Simulation summary

* C26H28N4O2 (P2_1/c, monoclinic): HSE06+D3(BJ) (remark: doubtful: the cell isn't fully relaxed) volume per atom 9.1 A^3/atom [observed: volume 9.32 Å³/atom (243 K, diffraction)]
* Ba2ZnSeO6 (Fm-3m), +1.2% uniaxial strain along [001]: BEEF-vdW volume per atom 13.3 A^3/atom
* BeLi2Sn (F-43m, cubic): MS0 volume per atom 14.5 A^3/atom
* Co3U (R-3m, rhombohedral), +4.5% biaxial strain in the (0001) plane: CHGNet 0.3.0 (machine-learned potential) volume per atom 13.9 A^3/atom